{"compound": "Cd2SeTe", "space_group": "No. 115", "method": "DFT-PBE", "theoretical energy gap [eV]": 0.40}
{"compound": "MnPdTi2O6", "space_group": "No. 146", "method": "DFT-PBE", "theoretical energy gap [eV]": 0.00}
{"compound": "KTlBr2", "space_group": "No. 164", "method": "DFT-PBE", "theoretical energy gap [eV]": 3.21}
{"compound": "Ti2CN", "space_group": "No. 166", "method": "r2SCAN+rVV10", "theoretical energy gap [eV]": 0.00}
{"compound": "TiCrN2", "space_group": "No. 164", "system": "at 15 GPa", "method": "DFT-PBE", "remark": "doubtful", "theoretical energy gap [eV]": 0.00}
{"compound": "rock-salt RbCl", "measured": "band gap = 8.5 eV (rock salt, mostly low-temperature values)", "method": "GW (G0W0@LDA)", "theoretical energy gap [eV]": 7.71}
{"compound": "LuGaAl2O6", "space_group": "R3", "method": "PBE+D3", "theoretical energy gap [eV]": 4.09}
{"compound": "CdZnSSe", "space_group": "No. 160", "system": "-1% biaxial strain in the (0001) plane", "measured": "Cd0.5Zn0.5S0.5Se0.5 (wurtzite, P63mc): band gap = 2.45 eV (film, 300 K, optical transmission)", "method": "DFT-PBEsol", "theoretical energy gap [eV]": 0.53}
{"compound": "HfC", "space_group": "No. 156", "method": "DFT-PBEsol", "theoretical energy gap [eV]": 0.57}
{"compound": "Sn2Ge2SSe3", "space_group": "Pm", "system": "+2.25% shear strain between [001] and [100]", "method": "B3LYP", "theoretical energy gap [eV]": 1.78}
{"compound": "Ga2Al2PAs3", "space_group": "No. 8", "method": "HSE06@PBE", "theoretical energy gap [eV]": 1.61}
{"compound": "rock-salt InN", "measured": "InN (P63mc): band gap = 0.7 eV (approximate)", "method": "DFT (r2SCAN)", "theoretical energy gap [eV]": 0.24}
{"compound": "fluorite CdF2", "space_group": "Fm-3m", "system": "at 4 GPa", "measured": "CdF2 (cubic fluorite, Fm-3m) at ambient pressure: band gap = 8.0 eV", "method": "DFT-PBEsol", "theoretical energy gap [eV]": 3.00}
{"compound": "Hg2STe", "space_group": "P3m1", "method": "r2SCANh", "remark": "doubtful: the k-mesh, or the interpolation on it, may be too coarse", "theoretical energy gap [eV]": 0.27}
{"compound": "Al4As3P", "space_group": "No. 215", "method": "GW (G0W0@PBE)", "theoretical energy gap [eV]": 1.89}
{"compound": "hexagonal InGaO3", "system": "-3% biaxial strain in the (11-20) plane", "measured": "unstrained InGaO3 (β-Ga2O3 type, C2/m): band gap = 3.3 eV (approximate)", "method": "HSE06@PBE", "theoretical energy gap [eV]": 3.52}
{"compound": "Al4TeSe2S", "space_group": "No. 143", "system": "+2% biaxial strain in the (0001) plane", "method": "HSE06@PBE", "theoretical energy gap [eV]": 1.65}
{"compound": "GaAlAs2", "space_group": "No. 156", "system": "+2.4% biaxial strain in the (0001) plane", "method": "GW (G0W0@PBEsol)", "theoretical energy gap [eV]": 1.26}
{"compound": "cubic SrTiO3", "space_group": "No. 221", "system": "at 3 GPa", "measured": "SrTiO3 (cubic perovskite, Pm-3m) at ambient pressure: band gap = 3.2 eV", "method": "hybrid DFT (HSE06)", "theoretical energy gap [eV]": 3.25}
{"compound": "ScInGa2O6", "space_group": "No. 146", "method": "r2SCAN0", "theoretical energy gap [eV]": 5.32}
{"compound": "HfSn3O8", "space_group": "No. 65", "method": "HSE06@PBE", "theoretical energy gap [eV]": 2.45}
{"compound": "GaAlO3", "space_group": "No. 161", "measured": "GaAlO3 (alloy, R-3c): band gap = 6.45 eV (film, XPS energy-loss onset)", "method": "HSE06@PBE", "theoretical energy gap [eV]": 5.68}
{"compound": "BiPF10", "space_group": "P-1", "system": "+3% biaxial strain in the (010) plane", "method": "DFT (LDA)", "theoretical energy gap [eV]": 1.72}
{"compound": "Nb2Ta3Ru3", "space_group": "No. 166", "method": "DFT (r2SCAN)", "theoretical energy gap [eV]": 0.00}